First-principles data

crystal & space group & system & functional & volume [Å³/atom] & observed \\
\hline
Nb8Ni3Ru & C2/m & -1% biaxial strain in the (001) plane & PET-OMAD-S (machine-learned potential) & 15.3 & - \\
tetragonal BaCaBiF & P4/nmm, No. 129 & - & SevenNet-l3i5+D3(BJ) (machine-learned potential) & 31.4 & - \\
tetragonal ZrTiPt2Cu2In2 & P-4m2, No. 115 & - & SG4 & 16.2 & - \\
tetragonal Rh2ZnIn & P4/mmm, No. 123 & +1% (110) biaxial strain & HISS & 14.8 & - \\
hexagonal HfZrCS & P6_3mc, No. 186 & - & PBEsol & 14.8 & - \\
KAg2PS4 & I-42m & - & r²SCAN+D4 & 22.2 & volume 22.56 Å³/atom (diffraction) \\
Lu2O2Se & P-3m1 & - & MACE-MPA-0 (machine-learned potential) & 16.2 & - \\
rhombohedral Ca3SiO5 & R3m & -1.2% biaxial strain in the (10-10) plane & PBEsol & 13.3 & unstrained Ca3SiO5 (R3m): volume 13.10 Å³/atom (diffraction) \\
orthorhombic CrFeCoGaC & Pmmm, No. 47 & - & r2SCAN & 11.0 & - \\
orthorhombic In4GaP3Bi2 & Imm2, No. 44 & - & PET-OMat-S (machine-learned potential) & 30.2 & - \\
MgGa2S2Te2 & C2 & - & MACE-MPA-0 (machine-learned potential) & 28.1 & - \\
B1 magnesium telluride & - & - & MS-PBEl & 26.6 & MgTe (P63mc): volume 33.00 Å³/atom (diffraction) \\
tetragonal Al5P2AsN2 & I-4m2, No. 119 & at 6 GPa & LDA & 14.9 & - \\
tetragonal Sc3InN4 & P4/mmm, No. 123 & ε_[001] = +0.5%, uniaxial & LDA & 11.3 & - \\
L12 Ni3Co & Pm-3m, No. 221 & +1.6% (001) biaxial strain & PET-OMat-S (machine-learned potential) & 10.9 & - \\
trigonal elemental sulfur (S) & P3_221, No. 154 & - & HSE06+D3 & 26.8 & S (Fddd): volume 25.76 Å³/atom (298 K, diffraction) \\
CuAt & F-43m & - & HSE06 & 31.4 & - \\
tetragonal Ca4Cu4SbAs3 & I4mm, No. 107 & at 5 GPa & PET-OMat-S (machine-learned potential) & 19.2 & - \\
PtNiGe & P4/nmm & - & BEEF-vdW & 14.2 & - \\
trigonal ScAl5N6 & P3m1, No. 156 & -1.5% (0001) biaxial strain & PET-OMAD-S (machine-learned potential) & 10.8 & - \\
tetragonal aluminium monoxycarbide (Al2CO) & P-4m2, No. 115 & - & r2SCAN & 11.1 & - \\
L12 NbIr3 & - & ε_[111] = +1%, uniaxial & PBEsol & 14.7 & unstrained NbIr3 (Pm-3m): volume 14.75 Å³/atom (diffraction) \\
cubic NbFe2In & Fm-3m, No. 225 & -1% (110) biaxial strain & r2SCAN & 13.9 & - \\
ilmenite magnesium titanium trioxide & - & - & PBEsol & 10.2 & volume 10.25 Å³/atom (diffraction) \\
rhombohedral Mg2Zn2S3Se & R3m, No. 160 & - & r2SCAN & 21.9 & - \\
cubic Zr4C3N & Pm-3m, No. 221 & - & SevenNet-l3i5 (machine-learned potential) & 13.0 & - \\
tetragonal Li2AuH5 & I4mm, No. 107 & - & HSE06 & 9.6 & - \\
monoclinic Ta2Nb2Pt & Cm, No. 8 & - & HSE06 & 17.3 & - \\
WRu5Al4 & P4/mmm & - & HSE06 & 13.5 & - \\
rhombohedral Cd4SSe3 & R3m, No. 160 & - & PET-MAD-S 1.6 (machine-learned potential) & 27.9 & - \\
tetragonal Mo4VRu & P4/mmm, No. 123 & - & r2SCAN & 14.9 & - \\
cubic TiRh7 & Fm-3m, No. 225 & - & vdW-DF3-opt1 & 13.7 & - \\